r2SCAN+U run on Fr2NaPuCl6 in Fm-3m finished: Pu 6d orbital occupancy per atom = 1.9, Pu 5f orbital occupancy per atom = 5.2, centroid of the occupied Pu 5f PDOS (E_VBM = 0) = -0.54 eV, Cl 3p orbital occupancy per atom = 5.6, centroid of the occupied Cl 3p PDOS (E_VBM = 0) = -2.68 eV
r2SCAN+rVV10 run on Pt2SnBi3 in Pm finished: formation energy from the elements = -0.3 eV/atom
DFT-r2SCAN run on MgCu15Zn4 in P4/mmm finished: principal EFG component Vzz at the Mg site = 0.20 ×10²¹ V/m², asymmetry parameter of the electric field gradient at Mg = 0.00, absolute value of the nuclear quadrupole coupling constant of magnesium = 0.969 MHz, frequency of the uppermost Mg NQR line = 0.291 MHz
DFT-r2SCAN run on ScRh2Ir in Cmmm finished: bulk modulus B0 = 229 GPa
r2SCAN+rVV10 run on Y4Bi3Se in Cmmm finished: stiffness matrix element C11 = 116 GPa, stiffness matrix element C12 = 18.5 GPa, stiffness matrix element C13 = 60.0 GPa, stiffness matrix element C22 = 158 GPa, stiffness matrix element C23 = 19.7 GPa, stiffness matrix element C33 = 114 GPa
DFT-r2SCAN run on MgGa8Al2 in Cmmm finished: average volume per atom = 18 Å³ per atom
r2SCAN shifted to the HSE06 gap + SOC run on AgBi4F13 in I-4 finished: direct absorption onset at α = 1 μm⁻¹ = 4.87 eV, calculated absorption edge offset above Eg = 0.04 eV, direct absorption onset at α = 10 μm⁻¹ = 6.51 eV, α at 589 nm (direct transitions only) = 0.00 per μm, η_max of an ideal 0.5 μm thick solar cell (direct transitions only) = 0.0 %
DFT-r2SCAN run on scheelite-type SrZnF4 finished: average electron effective mass = 0.57 m0
DFT-r2SCAN run on Rh2CuZn8 in Immm finished: spectral reflectance R(λ) at 450 nm = 51 %, spectral reflectance R(λ) at 550 nm = 60 %, spectral reflectance R(λ) at 633 nm = 65 %, spectral reflectance R(λ) at 650 nm = 66 %
r2SCAN+rVV10 run on Cs2MgSiS4 in Fddd finished: avg. Bader charge (Cs) = 0.84 e, avg. Bader charge (Mg) = 1.66 e, avg. Bader charge (Si) = 2.67 e, avg. Bader charge (S) = -1.50 e
DFT-r2SCAN run on Fr2Np2O7 in C2/m finished: magnetic moment per atom = 0.0 Bohr magnetons per atom
r2SCAN+rVV10 shifted to the HSE06 gap run on Na3LaS3 in R-3 finished: no(589 nm) = 2.13, refractive index n in the crystallographic c direction at λ = 589 nm = 2.10
r2SCAN+rVV10 run on Na4BaSi2Se6 in C2 finished: electron density-of-states effective mass = 1.6 m0, effective density of states at the conduction band edge at room temperature = 5.2e+19 cm⁻³, energy difference between the first and second conduction bands = 0.20 eV, mh* = 2.1 m0, hole density-of-states effective mass = 2.8 m0, effective density of states at the valence band edge at room temperature = 1.2e+20 cm⁻³
DFT-r2SCAN run on TaV5Pt2 in P-4m2 finished: intraband plasma frequency = 2.56 eV, root mean square (RMS) electron velocity on the Fermi surface = 2.02 ×10⁵ m/s, product of electrical resistivity ρ and carrier mean free path λ = 16.5 ×10⁻¹⁶ Ω m², minimum unscreened plasma frequency = 2.45 eV, maximum plasma frequency = 2.75 eV, figure of merit ρλ along the optimal transport axis = 14.3 ×10⁻¹⁶ Ω m²
r2SCAN+rVV10 run on SrAg2BiSb in P4/nmm finished: principal EFG component Vzz at the Sr site = 2.35 ×10²¹ V/m², asymmetry parameter of the electric field gradient at Sr = 0.00, absolute value of the nuclear quadrupole coupling constant of strontium = 17.3 MHz, frequency of the uppermost Sr NQR line = 2.88 MHz, principal EFG component Vzz at the Bi site = -47.7 ×10²¹ V/m², asymmetry parameter of the electric field gradient at Bi = 0.00
DFT-r2SCAN run on VPd6Sb in P4/mmm finished: formation energy from the elements = -0.3 eV/atom
DFT-r2SCAN run on La4PtS7 in C2/m finished: ħω_p (intraband, unscreened) = 2.14 eV, smallest principal Drude plasma energy ħω_p = 0.14 eV, lowest-energy plasmon = 1.31 eV, interband absorption edge = 0.97 eV, transparency bandwidth above the plasmon resonance = 0.09 eV, solar absorptance of an opaque sample = 73 %
r2SCAN+U run on PbFe(BO3)2 in R-3 finished: stiffness matrix element C15 = -11.6 GPa
DFT-r2SCAN run on Ba4Al3Sn in Pmm2, 119Sn Mössbauer spectrum finished: isomer shift (IS) at the Sn site relative to CaSnO3 or SnO2 = 1.90 mm/s, ΔEQ(Sn) = -0.59 mm/s, principal EFG component Vzz at the Sn site = 6.26 ×10²¹ V/m², asymmetry parameter of the electric field gradient at Sn = 0.91
DFT-r2SCAN run on Au3Sb in Pm-3m finished: volume-normalized absorption cross section of a small nanosphere in water (400–700 nm) = 14 μm²/μm³, volume-normalized absorption cross section of a small nanosphere in water (700–1350 nm) = 4.2 μm²/μm³
r2SCAN+rVV10 run on K2Ac2NpS6 in C2/m finished: abs(m_spin) on Np (SOC) = 2.78 μ_B, total ms (with SOC) = 2.87 μB per formula unit
DFT-r2SCAN run on SrYB12 in P4/mmm finished: CIELAB lightness L* = 51, a* (CIELAB colour) = -5, yellowness (b*) = -15, CIELAB chroma C* = 15
r2SCAN+rVV10 run on Ba2CrThTe7 in Pnma finished: electronic density of states at the Fermi level N(EF) = 0.094 per eV per atom
r2SCAN+rVV10 run on C5H4N6O4 in Pca2_1 finished: calculated band gap = 3.6 eV
DFT-r2SCAN run on Ba3Ga2Al4 in C2/m finished: interband part of Im ε(ω) at a photon energy of 3 eV = 13, interband part of Im ε(ω) at a photon energy of 5 eV = 5.7
DFT-r2SCAN run on Nb2BS in P63/mmc (remark: metallic, and in good metals electrons carry most of the heat) finished: ratio of bulk to shear moduli (K/G) = 1.52, longitudinal speed of sound = 7.33 km/s, transverse elastic wave velocity vt = 4.34 km/s, average sound velocity = 4.80 km/s, Debye temperature θD = 590 K, κL,min = 1.5 W/m-K
r2SCAN+U run on AcMo(PO4)2 in P-3 finished: E_hull = 17 meV atom⁻¹, mass density = 5.37 g cm⁻³, formation energy with SOC = -2.865 eV/atom
r2SCAN+rVV10 run on C2H3N3OS in P-1 finished: average volume per atom = 11 Å³ per atom; vs measured: volume = 11.48 Å³/atom (296 K, diffraction)
DFT-r2SCAN run on HfZrMnCo in F-43m finished: interband part of Im ε(ω) at a photon energy of 0.5 eV = 46, interband part of Im ε(ω) at a photon energy of 0.75 eV = 40, interband part of Im ε(ω) at a photon energy of 1 eV = 41, interband part of Im ε(ω) at a photon energy of 1.25 eV = 38, interband part of Im ε(ω) at a photon energy of 1.5 eV = 30, interband part of Im ε(ω) at a photon energy of 2 eV = 20
r2SCAN+U+rVV10 run on Tl3Mn2SnCl9 in P-3m1 finished: abs(m_spin) on Mn (SOC) = 4.41 μ_B
DFT-HSE06 run on In4CrCl7 in C2/m finished: largest magnitude of the magnetisation integrated over one Cr-centred atomic sphere = 3.16 μ_B
DFT-r2SCAN run on Ca2Te3O8 in P-1 finished: Te 5s orbital occupancy per atom = 1.3, centroid of the occupied Te 5s PDOS (E_VBM = 0) = -8.04 eV, Te 5p orbital occupancy per atom = 2.0, centroid of the occupied Te 5p PDOS (E_VBM = 0) = -4.11 eV, O 2p orbital occupancy per atom = 5.1, centroid of the occupied O 2p PDOS (E_VBM = 0) = -2.41 eV